Simulation summary

Formula; Space group; Case; Method; Volume [Å³ per atom]; observed
Al4Se3S2; No. 12; -; r2SCAN meta-GGA; 19.6; -
LiZnAsO4; No. 82; -; MS-PBEl; 13.4; -
ZrAgIn2; No. 123; -; TM; 20.3; -
C54 titanium disilicide; No. 70; uniaxially strained by -1.2% along [001]; r2SCAN meta-GGA; 13.8; unstrained TiSi2 (Fddd): volume 14.14 Å³/atom (diffraction)
MgCdSTe; No. 160; (0001) in-plane biaxial strain of +1%; DFT (PBEsol); 28.7; -
NiAl; C2/m; -; r2SCAN meta-GGA; 11.9; NiAl (Pm-3m): volume 11.96 Å³/atom (diffraction)
Ba3Si5; No. 189; -; r²SCAN+D3(BJ); 28.3; -
MgCdZn2Se4; No. 121; -; r2SCAN meta-GGA; 25.0; -